## Na2MnCl4 in Pbam, No. 55, spins alternating (010) planes
PBE0 results
total magnetic moment per atom: 0.0 μ_B/atom

## TiTa2NbO8 in C2/m, No. 12
PBE results
atomic volume: 12 Å³ per atom

## CuNiO4, nanosheet, +2% biaxial strain in its plane
PBEsol results
N(E) within ~0.2 eV of EF: 0.533 states/eV per atom
spin polarisation near the Fermi level: 50.69 %
largest atomic spin magnetic moment: 0.267 μB
ΔE vs. the undeformed cell: 7.397 meV per atom
mean in-plane 2D stress (positive = tensile): 2.705 N/m

## AgCdInSb2 in Cmc21, +1% biaxial strain in the (001) plane
PBE results
N(E) within ~0.2 eV of EF: 0.382 states/eV per atom
ΔE vs. the undeformed cell: 1.172 meV per atom
average in-plane stress (σxx + σyy)/2 (tensile > 0): 0.733 GPa

## NiPt in Pm-3m, No. 221, on the lattice of NiAl
PBE results
N(E) within ~0.2 eV of EF: 1.472 states/eV per atom
mean Fermi velocity ⟨vF⟩: 3.464 10⁵ m/s
largest atomic spin magnetic moment: 0.000 μB
measured: unstrained Ni0.5Pt0.5 (alloy, Fm-3m): ordered moment 0.28 μB (for Ni, magnetic diffuse neutron scattering)

## WC-type MoP, -0.8% biaxial strain in the (0001) plane
WC results
atomic volume: 14 Å³ per atom
measured: unstrained MoP (P-6m2): volume 14.35 Å³/atom (diffraction)

## BiAl3O6 in Cm
MACE-MPA-0 (machine-learned potential) results
remark: without LO-TO splitting
top zone-centre optical mode: 751 cm⁻¹

## PbSiAs2 in R3m, No. 160, +1.5% biaxial strain in the (0001) plane
LDA results
wavenumber of the lowest-lying optical phonon at the Brillouin zone centre (negative if imaginary): 46.08 cm⁻¹

## La2NiHfO6 in P4/mmm, No. 123
PBEsol results
remark: doubtful
largest atomic spin magnetic moment: 0.457 μB

## HfSnSe4 in Cmmm, No. 65
PBEsol results
ρ: 6.461 g cm⁻³
mean nearest-neighbour (NN) spacing: 2.635 Å
cell length a: 8.877 Å
cell parameter along the b axis: 9.049 Å
c-axis lattice parameter: 3.923 Å
smallest separation between any tin atom and another atom: 2.651 Å

## CdInGaS4 in P222, No. 16
r2SCAN+rVV10 results
computed band-gap energy: 2.0 eV
measured: CdInGaS4 (phase not stated): band gap 2.58 eV (single crystal, 20 K, indirect, optical absorption edge)

## CdHfCl6 in R-3m, No. 166, on the lattice of CdPtCl6
rev-vdW-DF2 results
mean nearest-neighbour (NN) spacing: 2.454 Å
average distance from the Hf site to its 6 nearest neighbors: 2.422 Å

## Ti4CrC5 in R-3m, No. 166, -1.5% biaxial strain in the (0001) plane, other dimensions held
LAK results
total magnetic moment per atom: 0.0 μ_B/atom

## SC16 GaAs in Pa-3, No. 205, at 6 GPa
PBE results
atomic volume: 20 Å³ per atom
measured: GaAs (F-43m) at ambient pressure: volume 22.59 Å³/atom (diffraction)

## TiNi2Al in Fm-3m, No. 225
PBEsol results
cell length a: 5.828 Å
ρ: 6.449 g cm⁻³
mean nearest-neighbour (NN) spacing: 2.524 Å
measured: a = 5.87 Å, density 6.38 g/cm³ (DO3)

## TaZn2 in P63/mmc, No. 194, -1% biaxial strain in the (0001) plane
PET-MAD-S 1.6 (machine-learned potential) results
ΔE vs. the undeformed cell: 2.252 meV per atom
average in-plane stress (σxx + σyy)/2 (tensile > 0): -2.487 GPa